Compound & Symmetry & Case & Method & Remark & Volume [Å³/atom] & lab value \\
\hline
ZrGeSi4N8 & Pm, no. 6 & - & MACE-MPA-0 (machine-learned potential) & - & 12.0 & - \\
InLa3Si & Pm-3m, no. 221 & - & PET-OMat-S (machine-learned potential) & - & 37.2 & - \\
BN & Fmm2, no. 42 & (010) plane strained biaxially by +1.2% & r²SCAN+rVV10 & - & 9.1 & unstrained BN (F-43m): volume = 5.91 Å³/atom (diffraction) \\
MnErGe3 & P63/mmc, no. 194 & - & DFT (PBE) & - & 17.9 & - \\
ordered ZnS0.5Se0.5 & Ima2, no. 46 & - & AM05 & - & 20.9 & - \\
Al2InSc3N6 & C2, no. 5 & - & PET-MAD-S 1.6 (machine-learned potential) & - & 10.5 & - \\
zincblende SiC & - & (111) plane strained biaxially by +0.5% & PET-OMat-S (machine-learned potential) & - & 10.6 & unstrained SiC (F-43m): volume = 10.35 Å³/atom (diffraction) \\
AsSI & Pnma, no. 62 & (001) plane strained biaxially by +1% & r²SCAN+D3(BJ) & - & 27.8 & - \\
Al3Pt5 & Pbam, no. 55 & (001) plane strained biaxially by +1.2% & DFT (PBEsol) & - & 14.5 & - \\
MoNbSe4 & Cm, no. 8 & - & rev-vdW-DF2 & - & 21.5 & - \\
WMoO6 & P4mm & +1% biaxial strain in the (001) plane & PET-OMAD-S (machine-learned potential) & - & 14.1 & - \\
BaSrHfTiO6 & Pmmm & - & DFT (PBEsol) & - & 13.1 & - \\
B13P2 & R-3m & at 8 GPa & PET-OMAD-S (machine-learned potential) & - & 8.5 & - \\
NiFeSi2 & P21, no. 4 & (001) plane strained biaxially by -1.5% & MACE-MPA-0 (machine-learned potential) & - & 10.5 & - \\
GaTaCGe & P3m1 & at 1.5 GPa & DFT (PBEsol) & - & 15.9 & - \\
SnK2F6 & P-3, no. 147 & - & DFT (PBEsol) & - & 15.6 & - \\
LiSi2 & I4/mcm, no. 140 & - & r2SCAN meta-GGA & - & 14.0 & - \\
CuIrTi6 & Pm-3, no. 200 & - & DFT (PBEsol) & - & 15.1 & - \\
HfBaO2S & P4/mmm, no. 123 & under 3 GPa & SevenNet-l3i5 (machine-learned potential) & - & 17.9 & - \\
rock-salt ScN & Fm-3m & - & r2SCAN meta-GGA & - & 11.4 & volume = 11.46 Å³/atom (diffraction) \\
Co3RhRu2Ta2 & C2/m, no. 12 & - & DFT (PBEsol) & - & 13.1 & - \\
Pb4C3Ge & P3m1 & - & rev-vdW-DF2 & - & 22.0 & - \\
MnFeNi & I4mm & - & PET-OMat-S (machine-learned potential) & not the ground state & 11.3 & - \\
Pb4S3Se & R-3m & at 1.5 GPa & MACE-MPA-0 (machine-learned potential) & - & 27.2 & - \\